VRuFeIn in F-43m, on the lattice of TaRuFeIn by LAK (remark: doubtful) → average v_F 3.015 10⁵ m/s, spin polarisation near the Fermi level -11.97 %, largest local spin magnetic moment μ_spin 3.054 Bohr magnetons
Hg3Zn2CdSe3Te3 in Cm by HSE06 → calculated electronic band gap 0.4 eV
RuFe3Cd4 in P4/mmm by HSE06 (remark: doubtful: the cell isn't fully relaxed) → calculated electronic band gap 0.0 eV
La3RhS2 in I4/mmm by PBEsol+DMFT → largest lasting magnetic moment of any d shell in the paramagnetic regime 0.039 Bohr magnetons, largest unscreened (instantaneous) d-shell local moment 1.170 Bohr magnetons, mass enhancement m*/m 1.013
Mg3CuTi4N8 in P1 by r2SCAN → enthalpy of formation -1.4 eV atom⁻¹
W4C3 in R-3m by r2SCAN → C33 542.1 GPa, C44 142.9 GPa, ν_H 0.315, polycrystalline longitudinal sound velocity 5.684 km/s, polycrystalline transverse sound velocity 2.951 km/s, Debye temperature Θ_D from the average sound velocity 437.8 K
IrCo6Pt5 in Cmmm by PBEsol → frequency of the lowest Γ-point optical mode (negative values denote imaginary frequencies) 87.09 cm-1
NiAgCu6 in P2/m by SevenNet-0 (machine-learned potential) → atomic volume 13 A^3/atom
MnPtNi2 in P4/mmm, at the lattice parameters of MnPtPd2 by PBEsol → ⟨d_NN⟩ 2.721 angstrom, average distance from the Ni site to its 12 nearest neighbors 2.725 angstrom
germanium disulfide in P42/nmc, external pressure of 2 GPa by r²SCAN+D3(BJ) → calculated min. direct gap 1.788 eV
MgZn2O3 in I-4m2, +1% biaxial strain in the (110) plane by LDA → atomic volume 12 A^3/atom
W2C in P-31m, +1% biaxial strain in the (11-20) plane by r2SCAN → ε_⊥ (normal to the (11-20) plane) -0.846 %
SrCoPdO6 in P-31m by CHGNet 0.3.0 (machine-learned potential) → atomic volume 13 A^3/atom
wurtzstannite CZTS, (010) in-plane biaxial strain of +2.4% by HSE06 → calculated min. direct gap 1.308 eV, strain energy 8.718 meV atom⁻¹, half-trace of the in-plane stress tensor (compression negative) 2.930 GPa
CsNiRhCl6 in P-31m by BEEF-vdW → magnetization M 0.2 μB/atom
Cs2PbCrCl6 in Fm-3m, collinear AFM, moments changing sign from one (101) plane to the next by PBEsol → atomic volume 29 A^3/atom
InAu2Sb in P4/mmm by LDA → calculated electronic band gap 0.0 eV
ordered Ti0.5Zr0.5O2 in C2/m by PBEsol → hole effective mass (harmonic mean over directions) 2.510 mₑ, median of the optical transition energies 6.645 eV
Li2AgF3 in P-3m1, at 3 GPa by r2SCAN → median of the optical transition energies 9.981 eV
chalcopyrite zinc germanium arsenide in I-42d, +2.4% uniaxial deformation along [100] by r2SCAN → strain energy 3.283 meV atom⁻¹, uniaxial stress (+ tensile, − compressive) 1.963 GPa
ZnAlNO in Pmc21 by LDA+U+SOC → calculated electronic band gap 2.3 eV
VTaGe in I4/mmm by HSE06 (remark: without LO-TO splitting) → top zone-centre optical mode 279 cm-1
C6H8P2 in P21/c by r²SCAN+D3(BJ) (remark: doubtful: the cell isn't fully relaxed) → electron effective mass 0.48 mₑ
TiSn2O6 in P-31m, at the lattice parameters of ZrSn2O6 by LDA → calculated electronic band gap 2.0 eV
PbPd6Bi in P4/mmm, at the lattice parameters of TiPd6Bi by BEEF-vdW (remark: doubtful: the k-mesh, or the interpolation on it, may be too coarse) → electronic density of states near the Fermi level (within about 0.2 eV) 0.490 states/eV per atom
cesium copper tribromide in I4/mmm, +1.6% uniaxial deformation along [001] by HSE06 → atomic volume 33 A^3/atom [experiment: unstrained CsCuBr3 (C2221): volume 30.98 Å³/atom (diffraction)]
LiTiRhPb in F-43m, at the lattice parameters of LiZrRhPb by HSE06 → ⟨d_NN⟩ 2.812 angstrom, average distance from the Ti site to its 8 nearest neighbors 2.812 angstrom
Ta2Mo5 in C2/m by PBEsol → electronic density of states near the Fermi level (within about 0.2 eV) 0.508 states/eV per atom, VRH shear modulus G 115.2 GPa, Hill Young's modulus E_H 301.4 GPa, ν_H 0.308, polycrystalline longitudinal sound velocity 5.750 km/s, polycrystalline transverse sound velocity 3.030 km/s
Fe5Co2Pt in R3m by PBEsol+DMFT → largest lasting magnetic moment of any d shell in the paramagnetic regime 2.303 Bohr magnetons, largest unscreened (instantaneous) d-shell local moment 2.608 Bohr magnetons
C14H16Cl2N2O6 in P-1, at 1.5 GPa by GW (G0W0 from r²SCAN) → calculated min. direct gap 3.962 eV
NaBaLaBr6 in P3, (0001) in-plane biaxial strain of +1% by PBEsol → strain energy 0.661 meV atom⁻¹, half-trace of the in-plane stress tensor (compression negative) 0.375 GPa
K2Cd2STeSe in Cm, (001) in-plane biaxial strain of +1.5% by HSE06 → calculated electronic band gap 2.2 eV